Calculations on intermetallic RuRhAgAl (space group F-43m, cubic) with MACE-MPA-0 (machine-learned potential) yield a bulk modulus K of 163 GPa.
With DFT (PBEsol), we obtain for antifluorite disodium sulfide (at 1.5 GPa) a bulk modulus K of 36 GPa. Experiment gives Na2S (antifluorite, Fm-3m) at ambient pressure a bulk modulus of 49.4 GPa (isothermal, literature value used as model input).
With DFT (PBEsol), we obtain for L12 Pd3Sn (space group Pm-3m) a bulk modulus K of 179 GPa.
Calculations on rock-salt ZrN (space group Fm-3m) with DFT (PBEsol) yield a bulk modulus K of 270 GPa. In the lab, ZrN (Fm-3m) shows a bulk modulus of 216 GPa (single crystal, from measured single-crystal elastic constants).
Calculations on ZrV2C3 (zirconium vanadium carbide) (space group I4/mmm, tetragonal) with DFT (r2SCAN) yield a bulk modulus K of 258 GPa.
Calculations on intermetallic BeCu (space group R-3m, rhombohedral) with PET-OMAD-S (machine-learned potential) yield a bulk modulus K of 137 GPa.
Calculations on TaW2N3 (tantalum tungsten nitride) (space group P-6m2, hexagonal) with DFT (PBEsol) yield a bulk modulus K of 390 GPa.
With DFT (PBEsol), we obtain for HfTaCN (space group P4/mmm) a bulk modulus K of 315 GPa.